Calculated properties

- HfNbCN [P4/mmm], +1% biaxial strain in the (001) plane: DFT-PBEsol (remark: without LO-TO splitting) highest optical phonon frequency at Γ 614 cm^-1
- indium gallium aluminum sulfide (In2GaAlS6) [R3]: DFT-PBEsol compression modulus 89 GPa
- intermetallic CoFe [R-3m]: DFT-PBE average volume per atom 11.3 Å3/atom; vs experiment: CoFe (Pm-3m): volume 11.66 Å³/atom (diffraction)
- magnesium mercury zinc sulfide (MgHg3Zn4S8) [Pm], +0.75% uniaxial strain along [100]: SevenNet-0 (machine-learned potential) energy difference ΔE with respect to the unstrained lattice 0.223 meV per atom, uniaxial stress σ (positive in tension) 0.416 GPa
- intermetallic W4Mo2Ir3Ag3 [Pm], -3% biaxial strain in the (001) plane: DFT-r2SCAN theoretical bandgap energy 0.00 eV
- titanium vanadium sulfide (TiVS4) [P-3m1], -0.8% biaxial strain in the (0001) plane: DFT (LDA) magnetic moment 0.06 μB/atom
- SnGeO4 [R-3m]: HSE06@PBE theoretical Eg^dir 3.968 eV
- TiZr2Se6 [R-3]: rev-vdW-DF2 formation energy -1.28 eV atom⁻¹
- Ti3V3C4 [P3m1]: DFT-r2SCAN mean density of states in a window of roughly ±0.2 eV centred on EF 0.398 states/eV per atom, spin polarization near EF 25.38 %, largest local magnetic moment (spin contribution) 0.711 Bohr magnetons
- alpha-Ga4GeO8 [C2/m], +6.75% shear strain between [010] and [001]: HSE06@PBE theoretical bandgap energy 4.06 eV
- In3PAsSb [Cm]: DFT-PBE Debye temperature from elastic wave velocities 231.1 K
- intermetallic EuPb3 [P4/mmm]: DFT (LDA) magnetic moment 0.00 μB/atom
- Zr2Ru2AsP [P-6]: DFT-PBEsol mean density of states in a window of roughly ±0.4 eV centred on EF 0.511 states/eV per atom
- MgCdZnO3 [P3m1], +2% biaxial strain in the (11-20) plane, other dimensions held: GW (G0W0 from PBE) theoretical Eg^dir 2.052 eV
- Pt3Zn3Ge2 [Pm]: DFT-PBEsol average volume per atom 15.6 Å3/atom
- barium strontium zirconium oxide (BaSrZr2O6) [Pmm2], +3% uniaxial strain along [001], other dimensions held: DFT (LDA) (remark: doubtful) hole eff. mass (directional harmonic avg.) 2.463 m₀
- indium gallium phosphide (InGa3P4) [Cm], +3.6% biaxial strain in the (100) plane, other dimensions held: PET-MAD-S 1.6 (machine-learned potential) energy difference ΔE with respect to the unstrained lattice 29.64 meV per atom, average of the two in-plane principal stresses (tension taken as positive) 5.717 GPa
- cadmium zinc sulfide (CdZn2S3) [P3m1], on the lattice of CdZn2Se3: DFT (LDA) average nearest-neighbour interatomic distance 2.430 Å, mean bond length between the S site and its 4 nearest neighbours 2.482 Å
- WGeO4 [Pnna], +0.5% biaxial strain in the (010) plane: HSE06@PBE theoretical Eg^dir 2.446 eV
- intermetallic AlCd2 [I4/mmm]: DFT-r2SCAN (remark: without LO-TO splitting) highest optical phonon frequency at Γ 273 cm^-1
- LiEu4Sb2 [I-42d]: PBE+U average volume per atom 35.5 Å3/atom
- sodium lanthanum iron oxide (NaLa2FeO6) [R-3], +1% biaxial strain in the (11-20) plane: SevenNet-0 (machine-learned potential) average volume per atom 13.0 Å3/atom
- In3GaTe2Se2 [Cm], -1.5% uniaxial strain along [100]: PBE+D3(BJ) energy difference ΔE with respect to the unstrained lattice 0.708 meV per atom, uniaxial stress σ (positive in tension) -0.373 GPa
- cesium lanthanum vanadium oxide (CsLaV2O7) [P4/mmm]: PBE+U formation energy -2.75 eV atom⁻¹
- Li2S3 (lithium trisulfide) [Cmc2_1]: PET-MAD-S 1.6 (machine-learned potential) Hill shear modulus 15.38 GPa, Young's modulus E in the Hill approximation 38.60 GPa, Poisson's ratio (Voigt–Reuss–Hill average) 0.255, aggregate compressional wave velocity VP 4.923 km s⁻¹, transverse elastic wave velocity in the polycrystal 2.823 km s⁻¹, Debye temperature from elastic wave velocities 350.3 K
- Zn3S2Se [I-4m2], -0.5% biaxial strain in the (001) plane: DFT-r2SCAN strain perpendicular to the (001) plane 0.581 %
- TiO2 (titania) [Pnma], +1.5% shear strain between [100] and [001]: DFT-PBE energy difference ΔE with respect to the unstrained lattice 0.191 meV per atom, shear component of the stress tensor 0.329 GPa
- PbCdSeTe [P3m1]: MACE-MPA-0 (machine-learned potential) average volume per atom 38.0 Å3/atom
- Mn3Co [P4/mmm]: PET-OMat-S (machine-learned potential) c44 100.1 GPa, Poisson's ratio (Voigt–Reuss–Hill average) 0.307, aggregate compressional wave velocity VP 5.293 km s⁻¹, transverse elastic wave velocity in the polycrystal 2.793 km s⁻¹, Debye temperature from elastic wave velocities 407.1 K
- YAlO3 (yttrium orthoaluminate) [Pm-3m], on the lattice of LaAlO3: DFT-HSE06 theoretical Eg^dir 4.907 eV
- Ag4NBr [P-43m]: revPBE c11 27.96 GPa, c12 30.04 GPa, c44 0.72 GPa
- hafnium vanadium nitride (Hf3V2N5) [R-3m], +3% uniaxial strain along [0001], other dimensions held: DFT-PBE (remark: doubtful) mean density of states in a window of roughly ±0.2 eV centred on EF 0.547 states/eV per atom, largest local magnetic moment (spin contribution) 0.624 Bohr magnetons, energy difference ΔE with respect to the unstrained lattice 11.81 meV per atom